Task: estimate the r²SCAN result for SrCo2Ti2O8 [R-3, No. 148].
Answer: magnetic moment 0.00 μB per atom

Q: What does GFN1-xTB (tight binding) give for In6AlP5As2 [R3m, No. 160] (+3% biaxial strain in the (0001) plane)?
A: The average volume per atom is 26.8 A^3/atom.

Q: What does GGA-PBE give for CsCl-type cesium auride (-2% uniaxial strain along [110])?
A: The theoretical min. direct gap is 1.722 eV.

Q: What does GGA-PBEsol give for VPtNi [C2/c] (-1.2% biaxial strain in the (001) plane)?
A: The maximum first-shell bond length around platinum is 2.692 angstrom and the strain along the (001) plane normal is 0.773 %.

Task: estimate the HSE result for a nanosheet of indium monoselenide (+2% biaxial strain in its plane).
Answer: theoretical min. direct gap 1.855 eV

Task: estimate the LAK result for Ag2CdPb [F-43m, No. 216].
Answer: formation energy 0.13 eV atom⁻¹

Q: What does GGA-PBE give for Ge2SiC3 [Cm, No. 8]?
A: The density of electronic states g(E) within roughly 0.2 eV on either side of the Fermi level is 0.216 states/eV per atom.

Q: What does GGA-PBE give for Co21Pd6Au [P4/mmm, No. 123]?
A: The maximum site-projected spin moment is 1.850 Bohr magnetons.

Q: What does r²SCAN give for a sheet of H2FeO2 (-1% biaxial strain in its plane)?
A: The out-of-plane distance between the outermost atoms is 4.004 angstrom, the smallest first-neighbour distance of iron is 2.119 angstrom and the maximum first-shell bond length around iron is 2.119 angstrom.

Q: What does GGA-PBEsol give for CuCo [R-3m, No. 166] (on the lattice of RhCo)?
A: The mean carrier speed at the Fermi energy is 3.175 10⁵ m/s, the spin polarization P close to the Fermi level is -69.50 % and the maximum site-projected spin moment is 1.699 Bohr magnetons.

Q: What does GGA-PBEsol give for InAlS3 [R-3, No. 148]?
A: The theoretical energy gap is 1.45 eV.

Q: What does GGA-PBEsol give for CdZn9 [Amm2, No. 38] (+0.75% biaxial strain in the (001) plane)?
A: The average volume per atom is 14.9 A^3/atom.

Task: estimate the GGA-PBEsol result for Al4SeS3 [Pm, No. 6].
Answer: aggregate shear-wave velocity VS 2.454 km s⁻¹ and Debye characteristic temperature from elastic data 284.7 K

Task: estimate the SevenNet-l3i5 (machine-learned potential) result for Ag3Sb [Pmm2, No. 25] (remark: doubtful: it relaxed to a cell whose proportions differ from the given one's by over 8%).
Answer: average volume per atom 20.3 A^3/atom
Experiment gives Ag3Sb (Pmm2) a volume of 18.93 Å³/atom (diffraction).

Task: estimate the PET-OMAD-S+D3(BJ) (machine-learned potential) result for In2Ga2Se3Te [Cm, No. 8] (+1% biaxial strain in the (100) plane).
Answer: average volume per atom 26.7 A^3/atom

Q: What does MACE-MPA-0 (machine-learned potential) give for Mn2CuAgIn8 [P422]?
A: The modulus of rigidity (Hill average) is 19.96 GPa, the Hill Young's modulus EH is 53.20 GPa, the c11 is 76.39 GPa, the c12 is 46.02 GPa, the c13 is 38.94 GPa and the c33 is 76.18 GPa.

Q: What does GGA-PBE give for K4BiAsO5 [Amm2, No. 38]?
A: The formation energy is -1.34 eV atom⁻¹.

Task: estimate the r2SCAN+rVV10 result for Pb3ZrTi2O9 [Cmmm, No. 65] (at 4 GPa).
Answer: theoretical energy gap 2.39 eV

Q: What does r²SCAN give for Al3P2As [P3m1, No. 156] (-2.4% biaxial strain in the (0001) plane)?
A: The strain energy Es is 15.36 meV atom⁻¹ and the mean biaxial stress (tension positive) is -4.941 GPa.

Task: estimate the GGA-PBEsol result for ScNbC2 [R-3m, No. 166] (-3% biaxial strain in the (11-20) plane).
Answer: average volume per atom 11.0 A^3/atom

Q: What does GGA-PBE give for La2Ag4ZnGa [R-3m, No. 166]?
A: The formation energy is -0.24 eV atom⁻¹.

Task: estimate the HSE06@PBE result for In2O3 [Pbcn] (+6.75% shear strain between [010] and [100]).
Answer: theoretical min. direct gap 2.115 eV
As measured, unstrained In2O3 (cubic bixbyite, Ia-3) has a band gap of 2.9 eV.

Task: estimate the vdW-DF-C09 result for cubic barium titanate [Pm-3m, No. 221] (+1.5% uniaxial strain along [110]).
Answer: theoretical min. direct gap 1.824 eV
When unstrained BaTiO3 (Pm-3m) is measured, the band gap is 3.41 eV (thermal gap from high-temperature equilibrium conductivity (above 600 C), conductivity minimum vs PO2).

Q: What does MACE-MPA-0 (machine-learned potential) give for TiGeSiO6 [P2, No. 3] (-1.2% uniaxial strain along [001])?
A: The average volume per atom is 16.9 A^3/atom.